Computed values

CuTaO3 (R-3c, #167), at 4 GPa | PET-OMat-S (machine-learned potential) | cell volume per atom: 11 Å³ per atom
ZnCdAl4Se8 (C2, #5) | GGA-PBEsol | cell volume per atom: 24 Å³ per atom
L12 Pt3In (Pm-3m, #221) | r²SCAN | cell volume per atom: 16 Å³ per atom [measured: volume = 15.86 Å³/atom (diffraction)]
Ni3Ag (Fm-3m, #225) | GGA-PBE | cell volume per atom: 13 Å³ per atom
AgLu2Ge2 (P4/mbm, #127) | PET-OMat-S (machine-learned potential) | cell volume per atom: 21 Å³ per atom
Sr2TiSnO6 (Fm-3m, #225) | GGA-PBEsol | cell volume per atom: 13 Å³ per atom
Tl2MnGeTe4 (I-42m, #121) | SevenNet-0 (machine-learned potential) | cell volume per atom: 33 Å³ per atom [measured: volume = 30.70 Å³/atom (175 K, diffraction)]
AuCuSi4Sn4 (C2, #5) | MACE-MPA-0 (machine-learned potential) | cell volume per atom: 21 Å³ per atom
Na2La2Si3O10 (I4/mmm, #139) | r2SCAN+D3(BJ) | cell volume per atom: 11 Å³ per atom
SrAl2SnO6 (P4/mmm, #123) | r²SCAN | cell volume per atom: 10 Å³ per atom
germanium monoxide (P4/nmm, #129) | r2SCAN+rVV10 | cell volume per atom: 14 Å³ per atom
SnHg2Zn2S5 (Imm2) | GGA-PBE | cell volume per atom: 25 Å³ per atom